| crystal | space group | case | experiment | method | remark | result |
|---|---|---|---|---|---|---|
| ferruccite (NaBF4) | Cmcm | - | a = 6.837, b = 6.262, c = 6.792 Å (diffraction, on the paper's own axes) | r2SCAN | doubtful | lattice constant a 6.732 Å; b-axis lattice constant 6.051 Å; lattice parameter c 6.727 Å |
| CdZn3O4 | Amm2 | neutral Zn vacancy (site 2 of 2), 32-atom cell | - | PBEsol | doubtful: the moment doesn't fit the electron count, so bands are partly filled on this k-mesh | total spin magnetic moment of the cell 1.719 Bohr magnetons; highest spin magnetic moment among all atomic sites 0.238 Bohr magnetons |